Computed values

Calculations on W2MoS2Se4 (P3m1) with GFN1-xTB (tight binding) (remark: doubtful: it relaxed to a cell whose proportions differ from the given one's by over 8%) yield a volume of 18.8 Å³/atom.
With PBEsol, we obtain for Hf3Sn2O10 (R-3m) a volume of 10.7 Å³/atom.
Calculations on Sc6CuAuAl4 (I4/mmm) with HSEsol yield a volume of 18.6 Å³/atom.
With PBEsol, we obtain for Ti6MoFe (I4/mmm) a volume of 15.3 Å³/atom.
With r2SCAN+rVV10, we obtain for SnTe2 (R-3m) a volume of 31.4 Å³/atom.
With rev-vdW-DF2, we obtain for Ga2IBr (C2/m) a volume of 34.9 Å³/atom.
Calculations on In5AlP4Bi2 (P3m1) with r2SCAN yield a volume of 28.6 Å³/atom.
With PBEsol, we obtain for CoCu3Ti3Al (C222) a volume of 13.4 Å³/atom.
With LDA, we obtain for BaMn2Ge2 (I4/mmm) (+2% biaxial strain in the (001) plane) a volume of 19.7 Å³/atom.
With PBEsol, we obtain for In5P2Sb3 (Immm) a volume of 24.5 Å³/atom.
With r2SCAN, we obtain for Cs6OS2 (P-3m1) (at 0.5 GPa) a volume of 36.0 Å³/atom.
Calculations on SrLaAgZn (Pm) with r2SCAN yield a volume of 29.6 Å³/atom.
With HSE12s, we obtain for Ni5Cu3 (Cmmm) (remark: doubtful) a volume of 12.4 Å³/atom.
Calculations on LiNbRhAl (F-43m) with PBEsol yield a volume of 14.1 Å³/atom.
With HSE06, we obtain for Cd2Mg6S5Te3 (P3m1) (+0.5% biaxial strain in the (0001) plane) a volume of 27.2 Å³/atom.
Calculations on LaIrGaSi (Cmcm) with HSE06 yield a volume of 20.3 Å³/atom.
With N12, we obtain for In6PBi2Sb3 (Cm) a volume of 34.3 Å³/atom.
With SevenNet-0 (machine-learned potential), we obtain for CoCu11 (C2/m) (+1.5% biaxial strain in the (010) plane) a volume of 11.9 Å³/atom.
With r2SCAN, we obtain for Ba2ZnS3 (Pnma) (+1.6% biaxial strain in the (001) plane) a volume of 27.4 Å³/atom. As measured, unstrained Ba2ZnS3 (Pnma) has a volume of 26.74 Å³/atom (diffraction).
With PBEsol, we obtain for Sr2BiSbO2Te3 (Cm) a volume of 27.0 Å³/atom.
Calculations on C3H6N2S (P2_1/c) (at 1 GPa) with r2SCAN+D3(BJ) yield a volume of 8.7 Å³/atom. In experiments on C3H6N2S (P21/c) at ambient pressure, the volume is 9.55 Å³/atom (120 K, diffraction).
Calculations on MgV2O5 (Cmcm) (-2.4% uniaxial strain along [001]) with PBEsol yield a volume of 12.4 Å³/atom.
With PBEsol, we obtain for Na2In2S3Te (C2) a volume of 28.3 Å³/atom.
With MACE-MPA-0 (machine-learned potential), we obtain for Co2PdFe4 (I4mm) (-0.8% biaxial strain in the (110) plane) a volume of 12.2 Å³/atom.
Calculations on Co2SiGe (Cm) (+0.8% uniaxial strain along [001]) with PBEsol yield a volume of 12.2 Å³/atom.
With HSE06, we obtain for Sc3YSe3S3 (R3) a volume of 23.6 Å³/atom.
With PBEsol, we obtain for Pd3Ni2GeSi4 (Amm2) a volume of 14.1 Å³/atom.
With r2SCAN, we obtain for NiMgAs (F-43m) a volume of 15.7 Å³/atom.
With r2SCAN, we obtain for MgTiCl6 (R-3) a volume of 22.5 Å³/atom.
With PET-MAD-S 1.6+D3(BJ) (machine-learned potential), we obtain for AlTeF (P-1) a volume of 22.6 Å³/atom.
With r2SCAN+rVV10, we obtain for Hg3BiI3 (Pm) a volume of 39.0 Å³/atom.
With r2SCAN+D4, we obtain for C2HCl5 (Pnma) (+0.8% uniaxial strain along [001]) a volume of 21.4 Å³/atom.